[r²SCAN+rVV10] MnP-type iridium monosilicide in Pnma, No. 62: volume = 14.0 Å³/atom [experiment: volume 13.99 Å³/atom (diffraction)]
[DFT (r2SCAN)] O6 S1 Si3 in P2_1, No. 4, (010) slab (remark: may be polar): surface energy = 1.63 J/m2
[DFT (r2SCAN)] Ho2 La1 Pr1 Sb2 Se2 in I4/mmm, No. 139: shear modulus = 40 GPa, Young's modulus = 102 GPa
[DFT (LDA)] osmium digermanide in C2/m, No. 12: shear modulus = 117 GPa, Young's modulus = 292 GPa